DFT results

Task: estimate the DFT (r2SCAN) result for Mn substituting for Mg in MgTiFe4 [F-43m] (1 in 4) (remark: doubtful).
Answer: substitution energy -0.7 eV

Task: estimate the DFT (PBEsol) result for a neutral Cu antisite on the Ni site (next to 2 Cu and 10 Ni) in tetragonal Ni8Cu [I4/mmm] (supercell size: 27 atoms).
Answer: density of states within about 0.4 eV of the Fermi level 1.497 states/eV per atom, spin polarisation near the Fermi level -56.98 %, net spin moment of the cell 12.54 μB and largest spin moment on one atom 0.590 μB

Task: estimate the hybrid DFT (HSE06) result for orthorhombic AgCNS [Pnnm].
Answer: calculated widest gap near the Fermi level 3.416 eV and calculated gap between filled and empty levels 3.416 eV
Experimentally, AgCNS (C2/c) has a band gap of 3.4 eV (powder, nanostructure, diffuse reflectance).

Task: estimate the DFT (PBEsol) result for tetragonal Cs2HfBrI5 [I4mm].
Answer: calculated widest gap near the Fermi level 2.016 eV and calculated gap between filled and empty levels 2.016 eV

Task: estimate the DFT (PBEsol) result for the (100) face of orthorhombic cesium tetrabromogallate (CsGaBr4) [Pnma] (slab thickness = 12.2 Å).
Answer: surface energy 0.1 J/m2

Q: What does hybrid DFT (HSE06) give for the (11-20) face of rhombohedral nickel(III) fluoride (NiF3) [R-3] (slab thickness = 4.8 Å) (remark: doubtful: the result may owe much to the strain of another method's geometry)?
A: The calculated band gap is 2.8 eV.

Q: What does AM05 give for an Al atom occupying a Ge lattice site (site 4 of 8) in monoclinic SnGe8C [Cm] (on 1 of 24 sublattice sites)?
A: The density of states within about 0.4 eV of the Fermi level is 0.140 states/eV per atom.

Task: estimate the r2SCAN+rVV10 result for a 2D sheet of triclinic InClBr2 [P1] (2-layer slab).
Answer: cleavage energy 0.2 J/m2

Q: What does DFT (LDA) give for monoclinic Ga3Al2N3SbAs [Cm]?
A: The calculated band gap is 0.0 eV.

Task: estimate the PET-OMat-S (machine-learned potential) result for orthorhombic NbW2Mo4 [Fmmm].
Answer: formation energy 0.0 eV/atom

Q: What does DFT (r2SCAN) give for a neutral Zr antisite on the Hf site (next to 4 C and 2 N) in orthorhombic Hf5ZrC3N3 [Amm2] (24-atom supercell, referenced to the pure elements)?
A: The formation energy is 0.1 eV.

Q: What does hybrid DFT (HSE06) give for W substituting for Zr (site 2 of 2) in Hf4Zr3N8 [C2/m] (1 in 6)?
A: The substitution energy is 4.2 eV.